DFT results

DFT-PBEsol predicts that the (11-20) surface of Ge2TeSe [R3m] (4.0 Å film) has a calculated band-gap energy of 0.6 eV.

DFT-PBE gives PtNi3Al4 [P4/mmm, No. 123] a calculated band-gap energy of 0.0 eV.

HSEsol predicts that a nanosheet of CoC2N2S2 [C2/m, No. 12] (2 layers) has a calculated band-gap energy of 1.7 eV. Experiment gives bulk CoC2N2S2 (C2/m) a band gap of 3.2 eV (powder, diffuse reflectance).

DFT-PBE predicts that a (11-20)-oriented surface of AuNiPdSn [P3m1, No. 156] (6.0 Å film) has a calculated band-gap energy of 0.0 eV.

LDA (VWN) predicts that a (100)-oriented surface of epsilon-Cu3Sn [Pmmn, No. 59] (6.4 Å film) has a calculated band-gap energy of 0.0 eV. In the lab, bulk Cu3Sn (phase not stated) shows a band gap of 0 eV (a metal, no gap).

PBE+D3(BJ) predicts that the (110) surface of fcc Ca [Fm-3m] (13.5 Å film) has a calculated band-gap energy of 0.0 eV. As measured, bulk Ca (fcc, Fm-3m) has a band gap of 0 eV (a metal, no gap).

DFT (r2SCAN) predicts that a (11-20)-oriented surface of NiAs-type PtSn (8.2 Å film) has a calculated band-gap energy of 0.0 eV. In experiments on bulk PtSn (B8_1, P63/mmc), the band gap is 0 eV (a metal, no gap).

DFT-PBEsol gives In2GaPSb2 [Imm2, No. 44] a calculated band-gap energy of 0.0 eV.

DFT-PBE gives a (100)-oriented surface of tetragonal HfO2 (8.9 Å film) a calculated band-gap energy of 3.2 eV. Experimentally, bulk HfO2 (monoclinic, P21/c) has a band gap of 6.0 eV (approximate).

DFT-PBE gives a (11-20)-oriented surface of Ga3PAsSb [P3m1, No. 156] (8.1 Å film) a calculated band-gap energy of 0.9 eV.

HSE06@PBE gives ferroelectric LiTaO3 a calculated band-gap energy of 5.7 eV. Experiment gives it a band gap of 4.71 eV (UV absorption edge).

DFT-PBEsol gives a (100)-oriented surface of CdHgZnTe3 [Imm2, No. 44] (9.0 Å film) a calculated band-gap energy of 1.1 eV.

WC gives the (11-20) surface of InAlPAs [R3m] (6.1 Å film) a calculated band-gap energy of 0.5 eV.

DFT-PBE predicts that a (11-20)-oriented surface of GaAlN2 [P3m1, No. 156] (9.5 Å film) has a calculated band-gap energy of 2.2 eV.

DFT-PBEsol predicts that a (001)-oriented surface of BaCuO2 [Cmcm, No. 63] (8.0 Å film) has a calculated band-gap energy of 0.6 eV.

HSE06@PBE gives a nanosheet of In2SeS [P-3m1, No. 164] (3 layers) a calculated band-gap energy of 1.6 eV.